HSEsol gives Ag1 Au7 Cu1 Sn2 in Cm (-2.25% uniaxial strain along [100], other dimensions held) a calculated energy gap of 0.00 eV. LDA predicts that Pu in P6₃/m (remark: doubtful) has a volume of 18.2 Å³ per atom. Experiment gives Pu (P21/m) a volume of 20.04 Å³/atom (diffraction). rigid-ion Morse (force field) predicts that Ba2 O6 Sn1 Ti1 in Fm3̄m (-1.5% biaxial strain in the (001) plane) has a volume of 13.2 Å³ per atom. HSE06 gives Ca1 Co1 Cu1 Si2 in I4̄m2 (remark: doubtful: a missing or small moment may come from starting with too little spin, or none) a volume of 15.4 Å³ per atom. PBEsol+D3(BJ) predicts that Cd2 Ge1 Se4 in I4̄2m has a calculated minimum direct band gap of 1.372 eV. MEAM (force field) gives Co6 Fe1 Mn5 in C2/m (remark: without LO-TO splitting) a highest optical phonon frequency at Γ of 293 cm^-1. LAK gives Bi2 O6 Ra1 in P3̄1m a volume of 18.5 Å³ per atom. PBEsol gives FeRu5Si4 in P4/mmm (remark: not the ground state) an elastic stiffness c33 of 450.4 GPa, an elastic stiffness c44 of 82.27 GPa, a largest on-site spin moment of 2.994 μB, a VRH Poisson's ratio of 0.319, a polycrystalline longitudinal sound velocity of 6.762 km s⁻¹ and an aggregate shear-wave velocity VS of 3.485 km s⁻¹. AM05 gives Al3 Ga1 Hf2 in R3̄m (remark: doubtful) an average DOS within approximately ±0.2 eV of the Fermi level of 0.321 states/eV per atom. r²SCAN+rVV10 predicts that Bi2 Ge2 S5 in P3̄m1 has an electron effective mass of 0.23 m₀. WC predicts that Ba1 Fe1 O6 Te1 in P312 has a largest on-site spin moment of 1.772 μB. r²SCAN-L gives K2BaIrO5 in Immm (at 8 GPa) a volume of 14.6 Å³ per atom.